## Sr15Ni16ZrO48 (space group P1)
r²SCAN+U results
shear modulus: 38 GPa
Young's modulus: 100 GPa

## In4Mg8CuLi3S16 (space group Cm)
r²SCAN results
net moment: 0.0 μB per atom

## BaPd4Bi12 (space group Im-3)
r²SCAN+rVV10 results
calculated band gap: 0.0 eV

## MgIr2 (space group P63/mmc), (10-11) surface
r²SCAN results
work function: 4.4 eV

## monoclinic V2O3
r²SCAN results
volume: 10 Å³ per atom
measured: volume = 10.01 Å³/atom (diffraction)

## rhombohedral LaOF
r²SCAN+rVV10 results
bulk modulus: 124 GPa

## In7ScAg16B8S32 (space group I-4)
HSE results
calculated band gap with spin-orbit coupling: 2.25 eV
density: 4.71 g/cm³
energy above competing phases: 41 meV/atom

## (0 0 1) Ir2SrGe2 surface (space group I4/mmm)
GGA-PBEsol results
surface energy: 1.0 J/m²